Computed values

hexagonal MoAl$_{2}$ (space group P6/mmm) by MACE-MPA-0 (machine-learned potential) => elastic constant C$_{44}$ 47.20 GPa, Poisson's ratio from the Hill-averaged bulk and shear moduli 0.344, v$_{L}$ (polycrystal) 6.518 km s⁻¹, polycrystalline transverse sound velocity 3.175 km s⁻¹, θ$_{D}$ from elastic constants 430.4 K
B2 RuAl (space group Pm-3m) by GGA-PBEsol => elastic constant C$_{44}$ 138.0 GPa, Poisson's ratio from the Hill-averaged bulk and shear moduli 0.275, v$_{L}$ (polycrystal) 6.828 km s⁻¹, polycrystalline transverse sound velocity 3.805 km s⁻¹, θ$_{D}$ from elastic constants 534.1 K [expt.: Poisson's ratio = 0.28 (polycrystal, experimental column of Table 8)]
trigonal ordered Mg$_{0.5}$Cd$_{0.5}$Se (space group P3m1) by PET-OMAD-S (machine-learned potential) => elastic constant C$_{44}$ 11.32 GPa, Poisson's ratio from the Hill-averaged bulk and shear moduli 0.376, v$_{L}$ (polycrystal) 3.783 km s⁻¹, polycrystalline transverse sound velocity 1.687 km s⁻¹, θ$_{D}$ from elastic constants 188.5 K
rock-salt scandium antimonide (space group Fm$\bar{3}$m) by GGA-PBE => elastic constant C$_{44}$ 23.85 GPa, orientationally averaged unscreened plasma frequency 2.841 eV, orientation-averaged ρλ product 41.23 10⁻¹⁶ Ω m², Poisson's ratio from the Hill-averaged bulk and shear moduli 0.270, v$_{L}$ (polycrystal) 4.585 km s⁻¹, polycrystalline transverse sound velocity 2.572 km s⁻¹
CsCl-type cobalt aluminide by GGA-PBE => elastic constant C$_{44}$ 140.7 GPa, Poisson's ratio from the Hill-averaged bulk and shear moduli 0.247, v$_{L}$ (polycrystal) 7.270 km s⁻¹, polycrystalline transverse sound velocity 4.215 km s⁻¹, θ$_{D}$ from elastic constants 615.2 K [expt.: Debye temperature = 630 K (calorimetric, adiabatic low-temperature calorimetry)]
tetragonal In$_{3}$P$_{2}$N (space group I$\bar{4}$m2) by PET-OMAD-S (machine-learned potential) => elastic constant C$_{44}$ 42.99 GPa, Poisson's ratio from the Hill-averaged bulk and shear moduli 0.314, empirically predicted hardness H$_{V}$ 5.234 GPa, v$_{L}$ (polycrystal) 4.880 km s⁻¹, polycrystalline transverse sound velocity 2.542 km s⁻¹, θ$_{D}$ from elastic constants 303.7 K
cubic CaLi (space group Pm$\bar{3}$m) by GGA-PBE => elastic constant C$_{44}$ 12.18 GPa, orientationally averaged unscreened plasma frequency 5.378 eV, orientation-averaged ρλ product 11.11 10⁻¹⁶ Ω m², Poisson's ratio from the Hill-averaged bulk and shear moduli 0.277, v$_{L}$ (polycrystal) 4.779 km s⁻¹, polycrystalline transverse sound velocity 2.653 km s⁻¹
rock-salt yttrium monosulfide (space group Fm$\bar{3}$m) by r²SCAN => elastic constant C$_{44}$ 25.85 GPa, orientationally averaged unscreened plasma frequency 6.864 eV, orientation-averaged ρλ product 10.07 10⁻¹⁶ Ω m², Poisson's ratio from the Hill-averaged bulk and shear moduli 0.295, v$_{L}$ (polycrystal) 5.856 km s⁻¹, polycrystalline transverse sound velocity 3.157 km s⁻¹ [expt.: C44 = 30 GPa, Poisson's ratio = 0.284 (single crystal, isotropic average of ultrasonic single-crystal elastic constants), longitudinal speed of sound = 5.79 km/s (from the elastic constants, on a single crystal), transverse speed of sound = 3181 m/s (NaCl type, polycrystal)]
Heusler ZrNi$_{2}$Sn by GGA-PBEsol => elastic constant C$_{44}$ 76.15 GPa, Poisson's ratio from the Hill-averaged bulk and shear moduli 0.355, v$_{L}$ (polycrystal) 5.118 km s⁻¹, polycrystalline transverse sound velocity 2.426 km s⁻¹, θ$_{D}$ from elastic constants 328.7 K [expt.: Debye temperature = 318 K (Heusler)]
GaAl2PAs2 (space group I-4m2) by PET-OMAD-S (machine-learned potential) => elastic constant C$_{44}$ 50.03 GPa, Poisson's ratio from the Hill-averaged bulk and shear moduli 0.273, empirically predicted hardness H$_{V}$ 5.745 GPa, v$_{L}$ (polycrystal) 5.635 km s⁻¹, polycrystalline transverse sound velocity 3.151 km s⁻¹, θ$_{D}$ from elastic constants 372.7 K
tetragonal In$_{2}$AlNAs$_{2}$ (space group I$\bar{4}$m2) by GGA-PBEsol => elastic constant C$_{44}$ 42.70 GPa, Poisson's ratio from the Hill-averaged bulk and shear moduli 0.312, empirically predicted hardness H$_{V}$ 5.142 GPa, v$_{L}$ (polycrystal) 4.813 km s⁻¹, polycrystalline transverse sound velocity 2.518 km s⁻¹, θ$_{D}$ from elastic constants 300.8 K
tetragonal TiNb$_{2}$Ru$_{3}$ (space group P4/mmm) by MACE-MPA-0 (machine-learned potential) => elastic constant C$_{44}$ 48.43 GPa, Poisson's ratio from the Hill-averaged bulk and shear moduli 0.361, v$_{L}$ (polycrystal) 5.596 km s⁻¹, polycrystalline transverse sound velocity 2.606 km s⁻¹, θ$_{D}$ from elastic constants 350.3 K
fcc gold by LDA => elastic constant C$_{44}$ 38.65 GPa, Poisson's ratio from the Hill-averaged bulk and shear moduli 0.437, v$_{L}$ (polycrystal) 3.426 km s⁻¹, polycrystalline transverse sound velocity 1.144 km s⁻¹, θ$_{D}$ from elastic constants 152.1 K [expt.: C44 = 42 GPa (cubic, single crystal, 296.5 K), Poisson's ratio = 0.42 (hard drawn), longitudinal speed of sound = 3.24 km/s (293 K, hard drawn), transverse speed of sound = 1200 m/s (293 K, hard-drawn), Debye temperature = 170 K (fcc)]
alpha-Mg3Bi2 (space group P-3m1) by PET-OMAD-S (machine-learned potential) => elastic constant C$_{44}$ 15.56 GPa, Poisson's ratio from the Hill-averaged bulk and shear moduli 0.316, v$_{L}$ (polycrystal) 3.201 km s⁻¹, polycrystalline transverse sound velocity 1.661 km s⁻¹, θ$_{D}$ from elastic constants 183.2 K [expt.: longitudinal speed of sound = 3.12 km/s (polycrystal, resonant ultrasound spectroscopy), transverse speed of sound = 1.522 km/s (polycrystal, resonant ultrasound spectroscopy), Debye temperature = 175 K (single crystal, calorimetric, T^3 term of low-temperature heat capacity)]
zinc-blende gallium arsenide, under 2 GPa pressure by GGA-PBEsol => elastic constant C$_{44}$ 57.24 GPa, Poisson's ratio from the Hill-averaged bulk and shear moduli 0.263, v$_{L}$ (polycrystal) 5.033 km s⁻¹, polycrystalline transverse sound velocity 2.853 km s⁻¹, θ$_{D}$ from elastic constants 336.7 K [expt.: GaAs (F-43m) at ambient pressure: Poisson's ratio = 0.24, longitudinal speed of sound = 5.24 km/s, transverse speed of sound = 3.35 km/s (single crystal, 300 K, piezoelectrically active shear mode), Debye temperature = 344 K (0 K); GaAs (zincblende, F-43m) at ambient pressure: C44 = 59.4 GPa (single crystal, pure)]
Al3P2Sb (space group P3m1) by GGA-PBEsol => elastic constant C$_{44}$ 32.34 GPa, Poisson's ratio from the Hill-averaged bulk and shear moduli 0.278, empirically predicted hardness H$_{V}$ 5.617 GPa, v$_{L}$ (polycrystal) 6.182 km s⁻¹, polycrystalline transverse sound velocity 3.429 km s⁻¹, θ$_{D}$ from elastic constants 399.0 K